First-principles data

1. Y2(CO3)3 (space group C2): r2SCAN meta-GGA ΔHf -2.33 eV per atom
2. beta-TiLi2O3: r2SCAN meta-GGA ΔHf -2.87 eV per atom [measured: formation enthalpy = -1671 kJ/mol (298.15 K, National Bureau of Standards selected value)]
3. Mg2HgSb2 (space group P3m1): r2SCAN+rVV10 ΔHf -0.26 eV per atom
4. AlB2-type ScB2 (space group P6/mmm): r2SCAN meta-GGA ΔHf -0.91 eV per atom [measured: formation enthalpy = -307 kJ/mol, or -1.06 eV/atom (298 K, solute-solvent drop calorimetry)]
5. SnClF (space group Aem2): r2SCAN meta-GGA ΔHf -1.78 eV per atom
6. SbS3F5 (space group C2): r2SCAN meta-GGA ΔHf -1.56 eV per atom
7. YLu4B2N2 (space group P-3m1): r2SCAN meta-GGA ΔHf -1.09 eV per atom
8. RhOCl (space group Pmmn): r2SCAN+D4 ΔHf -0.84 eV per atom
9. TlLaGeCl6 (space group P3): r2SCAN+rVV10 ΔHf -1.87 eV per atom
10. Y3IrI3 (space group P21/m): r2SCAN+rVV10 ΔHf -1.31 eV per atom
11. BiSrI (space group Imm2): r2SCAN+rVV10 ΔHf -1.37 eV per atom
12. Hg2LuNaO4 (space group C2/m): DFT (PBEsol) ΔHf -1.63 eV per atom
13. InCuTe2 (space group I-42d): rev-vdW-DF2 ΔHf -0.22 eV per atom [measured: formation enthalpy = -107.1 kJ/mol]
14. Tl2GeF6 (space group P-3m1): HSE06 hybrid DFT ΔHf -2.35 eV per atom
15. RbSb2(PO4)(SO4)2 (space group P-1): r2SCAN meta-GGA ΔHf -1.76 eV per atom
16. ZnAuK (space group P4/nmm): r2SCAN meta-GGA ΔHf -0.26 eV per atom
17. CaTlF3 (space group R-3): HSE06 hybrid DFT ΔHf -3.10 eV per atom
18. AgTlTe (space group P4/nmm): r2SCAN meta-GGA ΔHf -0.25 eV per atom [measured: AgTlTe (Pnma): formation enthalpy = -62.8 kJ/mol (298 K, EMF)]
19. Na2GeSeCl2 (space group Pmn2_1): r2SCAN+rVV10 ΔHf -1.46 eV per atom
20. La2O6S (space group C2/c): r2SCAN meta-GGA ΔHf -2.96 eV per atom
21. Pb2SrN2 (space group P-3m1): r2SCAN meta-GGA ΔHf -0.25 eV per atom
22. WO2Cl2·H2O (space group Pmn2_1): r2SCAN meta-GGA ΔHf -1.50 eV per atom
23. B2 IrYb: r2SCAN meta-GGA ΔHf -0.63 eV per atom
24. InSbTe3 (space group P21/m): r2SCAN+rVV10 ΔHf -0.26 eV per atom
25. OsNbSb (space group F-43m): r2SCAN meta-GGA ΔHf -0.39 eV per atom
26. Ni3Zr3Sb4 (space group I-43d), ISPIN = 1: r2SCAN meta-GGA ΔHf -0.72 eV per atom
27. B2 PdY: DFT (PBE) ΔHf -0.88 eV per atom [measured: PdY (phase not stated): formation enthalpy = -190 kJ/mol (298 K, high temperature calorimetry)]
28. MgBiO3F (space group Amm2): r2SCAN meta-GGA ΔHf -1.90 eV per atom
29. NiCs2Te4 (space group Cmcm): r2SCAN+rVV10 ΔHf -0.66 eV per atom
30. RbAsF6 (space group R-3): r2SCAN meta-GGA ΔHf -2.65 eV per atom
31. CsLuTe2 (space group R-3m): r2SCAN meta-GGA ΔHf -1.57 eV per atom
32. Au2PdCl4 (space group I4/m): r2SCAN+rVV10 ΔHf -0.40 eV per atom